DFT (PBEsol) run on hexagonal Gd2O3 [P-3m1, trigonal], point defect C_O (6-fold site), 1 in 18 finished: net spin moment of the cell = 86 μB, largest spin moment on one atom = 6.799 μB
DFT (r2SCAN) run on Cs2HfBrCl4I [I4mm, tetragonal] finished: elastic Debye temperature = 124.7 K
r2SCAN+rVV10 run on Ir2ZnGa [Fm-3m, cubic], point defect In_Ga, 1 in 8 finished: substitution energy = 1.05 eV
CAM-B3LYP run on Li3NbO4 [I-43m], P substituting for O (next to 3 Li and 3 Nb), 1 in 16 (remark: doubtful) finished: calculated widest gap near the Fermi level = 4.407 eV
DFT (r2SCAN) run on Sr2AuIn3 [Cm, monoclinic], point defect Tl_In (site 3 of 3), 1 in 12 finished: lattice constant a = 11.64 Å, lattice constant b = 4.905 Å, lattice constant c = 7.954 Å, mean distance from the doped site to its 4 nearest neighbours = 3.018 Å, change in volume per atom = 0.382 %
vdW-DF3-opt2 run on Sc2HfPd3Ge3 [Amm2, orthorhombic], neutral point defect V_Ge (next to 2 Hf, 3 Pd and 4 Sc), 36-atom cell, from the pure elements (remark: doubtful: it includes the strain energy of another functional's geometry) finished: formation energy = 3.02 eV
PBEsol+DMFT run on AlB2-type VB2 [P6/mmm, hexagonal] finished: largest lasting moment of a d shell in the paramagnet = 0.129 μB, largest instantaneous moment of a d shell = 1.762 μB, mass enhancement of the quasiparticles = 1.187
optB86b-vdW run on Zr3Ti5N8 [F222], P substituting for N (site 2 of 5), 1 in 16 (remark: doubtful: it includes the strain energy of another functional's geometry) finished: substitution energy = 3.82 eV
HSE12s run on RhAuCuZn(110) surface [F-43m, cubic], 4.3 Å film finished: work function = 4.71 eV
r2SCAN+SOC run on Hf2GaC [R3m, rhombohedral], point defect Ge_Ga, 1 in 7 finished: density of states within about 0.4 eV of the Fermi level = 0.304 states/eV per atom
DFT (r2SCAN) run on Ca2LaNbO6 [Pc, monoclinic], point defect Mo_Nb, 1 in 4 finished: lattice constant a = 5.647 Å, lattice constant b = 5.894 Å, lattice constant c = 9.933 Å, mean distance from the doped site to its 6 nearest neighbours = 1.982 Å, change in volume per atom = -0.379 %
hybrid DFT (HSE06) run on BaSrSn3O8 [Cm, monoclinic] finished: onset of strong absorption (10 per μm) = 5.279 eV, reflectance at 589 nm = 8.635 %, refractive index at 589 nm = 1.832, extinction coefficient at 589 nm = 0.000, refractive index at 193 nm = 2.073, extinction coefficient at 193 nm = 0.332
N12 run on IrGe4 [P3121] finished: density of states within about 0.4 eV of the Fermi level = 0.253 states/eV per atom
DFT (r2SCAN) run on RuSn2 [I4/mcm, tetragonal], point defect Pd_Ru, 1 in 8 finished: density of states within about 0.4 eV of the Fermi level = 0.536 states/eV per atom
CHGNet 0.3.0 (machine-learned potential) run on LiVSi2O6 pyroxene finished: volume = 10.9 Å³/atom [experiment: volume = 10.33 Å³/atom (diffraction)]
DFT (r2SCAN) run on VRu2Zn [P4/mmm], neutral Zn vacancy, 32-atom cell, from the pure elements finished: formation energy = 2.80 eV
PET-OMat-S (machine-learned potential) run on MgLaRhGe2(100) surface [I-4m2, tetragonal], 6.2 Å film finished: surface energy = 1.17 J/m2
DFT (r2SCAN) run on SrCa2Cu9 [C2/m] finished: formation energy = -0.07 eV/atom
GW (G₀W₀@HSE06) run on AlVNb2O8 [Cm] finished: calculated band gap = 3.05 eV
BEEF-vdW run on Ba2ThAg2Se5 [C2/m, monoclinic], point defect La_Ba, 1 in 6 (remark: doubtful: it includes the strain energy of another functional's geometry) finished: substitution energy = 0.77 eV
DFT (PBEsol) run on BaRu2BP(100) surface [I4mm, tetragonal], 4.0 Å film (remark: doubtful) finished: density of states within about 0.2 eV of the Fermi level = 0.545 states/eV per atom
DFT (PBEsol) run on Y2MnCuC [P4/mmm, tetragonal], neutral point defect Cu_Mn, 30-atom cell, from the pure elements (remark: not the ground state; doubtful) finished: formation energy = -0.33 eV
DFT (r2SCAN) run on Y2Ga6As3N5 [Amm2, orthorhombic] finished: formation energy = -0.61 eV/atom
EAM (force field) run on Pd4Cu3Al2 [P-3m1, trigonal] (remark: without LO-TO splitting) finished: highest zone-center phonon = 259 cm-1
DFT (r2SCAN) run on Sc4GaC2Sb(11-20) surface [P-6m2, hexagonal], 8.3 Å film finished: density of states within about 0.2 eV of the Fermi level = 0.334 states/eV per atom
hybrid DFT (HSE06) run on Ir4Pt5(100) surface [I4/mmm, tetragonal], 12.4 Å film (remark: doubtful: it includes the strain energy of another functional's geometry) finished: surface energy = 2.26 J/m2
DFT (r2SCAN) run on Mg6VFeO8 [P4/mmm, tetragonal], neutral antisite vanadium on the magnesium sublattice (site 1 of 3), 32-atom cell, from the pure elements (remark: doubtful: the reference from which the result counts may be unsound) finished: formation energy = 1.44 eV
WC run on MnFe8(100) surface [I4/mmm, tetragonal], 8.4 Å film finished: magnetic moment = 2.10 μB/atom
hybrid DFT (HSE06) run on Pb5Sn3SeTe7 [R3m, rhombohedral], point defect Sb_Te (site 5 of 7), 4.76% Sb finished: calculated widest gap near the Fermi level = 0.678 eV, calculated gap between filled and empty levels = 0.000 eV
rev-vdW-DF2 run on ZrSe2 [P63mc, hexagonal], 2D sheet, 1 layer finished: hole mass (harmonic mean over directions) = 0.173 m_e
DFT (r2SCAN) run on TaMo6 [R-3], (11-20) surface, 11.8 Å film finished: work function = 4.24 eV
hybrid DFT (HSE06) run on CuGaSeTe [I212121, orthorhombic] finished: formation energy = -0.52 eV/atom